Calculated properties

Calculations on Ta₂WCN₂ (Amm2) with OFR2 yield a calculated band gap of 0.00 eV.

In experiments on SiO2 (amorphous), the Debye temperature is 494 K (from elastic constants, Spectrosil fused silica, sound velocities). With r2SCAN, we obtain for silica (SiO₂) (Ama2) an elastic Debye temperature of 496.6 K.

With LDA, we obtain for Ba2SrSiO5 (I4/mcm) (remark: doubtful: it includes the strain energy of another functional's geometry) an energy of mixing from Ba3SiO5 and Sr3SiO5 in the I4/mcm structure of 63.77 meV/atom.

With r²SCAN+rVV10, we obtain for distrontium cuprate (Sr₂CuO₃) (Immm) (-1% uniaxial strain along [001]) a density of states within about 0.2 eV of the Fermi level of 0.112 states/eV per atom, an energy relative to the unstrained cell of 0.885 meV/atom and a uniaxial stress, positive in tension of -2.034 GPa.

With TASK, we obtain for HfTiSi2S8 (I-4m2) (-1.5% uniaxial strain along [100]) a calculated band gap of 1.34 eV.

With MACE-MPA-0+D3(BJ) (machine-learned potential), we obtain for In₂Si₄O₁₁ (P-1) (remark: without LO-TO splitting) a highest zone-center phonon of 1010 cm⁻¹.

With r²SCAN+rVV10, we obtain for Sn₂HfSiO₆ (R3) (-2% biaxial strain in the (0001) plane) an energy relative to the unstrained cell of 10.30 meV/atom and a mean in-plane stress, positive in tension of -5.587 GPa.

With HSE06, we obtain for Na₄AgI₅ (Immm) a density of 4.199 g/cm³, a mean distance to the nearest neighbour of 3.170 Å, a lattice constant a of 4.530 Å, a lattice constant b of 6.430 Å, a lattice constant c of 22.66 Å and a mean distance from the Ag site to its 6 nearest neighbours of 3.139 Å.

Calculations on NaLa2TaO6 (R3) with PBEsol yield an elastic constant C33 of 73.54 GPa, an elastic constant C44 of 45.57 GPa, a Poisson's ratio (Hill average) of 0.229, a longitudinal speed of sound in a polycrystal of 4.384 km/s, a transverse speed of sound in a polycrystal of 2.599 km/s and an elastic Debye temperature of 355.3 K.

With r2SCAN, we obtain for Sc₂TiCu₃ (Cmmm) (on the lattice of Sc2TiPd3) a density of states within about 0.2 eV of the Fermi level of 0.873 states/eV per atom, a spin polarisation near the Fermi level of 25.35 % and a largest spin moment on one atom of 0.831 μB.

Calculations on Fe2Co3Si (P-3m1) with PBEsol yield a volume of 10.8 Å³ per atom.

Calculations on MoPt₂Cu (P4/mmm) with PET-OMat-S (machine-learned potential) yield a formation energy of -0.29 eV per atom.

Calculations on Nb₅Ni (P4/mmm) with r2SCAN yield a lowest optical phonon at the zone centre (negative if imaginary) of 61.49 cm⁻¹.

Calculations on Ga₄PSb₃ (R3m) with optB86b-vdW yield a density of states within about 0.2 eV of the Fermi level of 0.045 states/eV per atom.

Calculations on CaZrSn₂O₇ (C2) with HSE06 yield a calculated smallest direct gap of 4.667 eV.

As measured, Na2O (Fm-3m) has a density of 2.39 g/cm³ (298 K). With HSE06, we obtain for sodium oxide (Na₂O) (P4₂/mnm) a lattice constant a of 5.197 Å, a lattice constant c of 3.635 Å, a density of 2.097 g/cm³, a mean distance to the nearest neighbour of 2.278 Å and a mean distance from Na to its 3 nearest neighbours of 2.287 Å.

With PBEsol, we obtain for Hf₂W₃Mn (R-3m) a lowest optical phonon at the zone centre (negative if imaginary) of 113.5 cm⁻¹.

With r2SCAN, we obtain for RbHgF (P4/nmm) an electron effective mass of 0.26 electron masses.

With r2SCAN, we obtain for LuInS₂ (R3m) (on the lattice of LuInSe2) a lowest optical phonon at the zone centre (negative if imaginary) of 35.25 cm⁻¹.

With HSE06, we obtain for BaAgSn (Imm2) a calculated band gap of 0.00 eV.

With HSE06, we obtain for Sr2GeO4 (I4/mmm) (+2% biaxial strain in the (001) plane, other dimensions held) a calculated smallest direct gap of 4.685 eV.

Calculations on RhAlBr6 (C2) (on the lattice of RhAlCl6) with HSE06+D3 yield a calculated smallest direct gap of 2.932 eV.

Calculations on Ge₂BiNbO₆ (R3) with DD-RSH-CAM yield a calculated smallest direct gap of 3.570 eV.

With r²SCAN+D3(BJ), we obtain for LuHBr₂ (P6₃/mmc) a volume of 21.0 Å³ per atom.

With PBEsol, we obtain for Al₂NP (P3m1) (+1% biaxial strain in the (0001) plane) (remark: without LO-TO splitting) a highest zone-center phonon of 722 cm⁻¹.

With r2SCAN, we obtain for Zn₃CdC₄N₈ (R-3m) an electron effective mass of 0.66 electron masses.

In the lab, unstrained Ga2S3 (Cc) shows a highest zone-centre phonon of 411 cm⁻¹ (powder, infrared spectroscopy). Calculations on hexagonal Ga2S3 (P61) (+1% biaxial strain in the (11-20) plane) with PBEsol (remark: without LO-TO splitting) yield a highest zone-center phonon of 393 cm⁻¹.

Calculations on Cd2I3Cl3 (C2) with N12 yield a bulk modulus of 2 GPa.

Calculations on SrCa₃Zn₂ (P4mm) with r2SCAN yield a density of states within about 0.2 eV of the Fermi level of 0.779 states/eV per atom, a shear modulus (Hill average) of 15.81 GPa, a Young's modulus (Hill average) of 38.90 GPa, an elastic constant C11 of 48.99 GPa, an elastic constant C12 of 9.74 GPa and an elastic constant C13 of 16.12 GPa.

Calculations on Ca₃SeTe₂ (P-3m1) with PBEsol (remark: without LO-TO splitting) yield a highest zone-center phonon of 233 cm⁻¹.

Calculations on KAsF₄ (C2) (+1.5% biaxial strain in the (001) plane, other dimensions held) with HISS yield a calculated band gap of 7.01 eV.

With HSE06, we obtain for KBe₄Sb₃ (P4/mmm) an elastic constant C13 of 16.34 GPa, an elastic constant C33 of 53.38 GPa, an elastic constant C44 of 11.66 GPa, a Poisson's ratio (Hill average) of 0.316, a longitudinal speed of sound in a polycrystal of 3.673 km/s and a transverse speed of sound in a polycrystal of 1.904 km/s.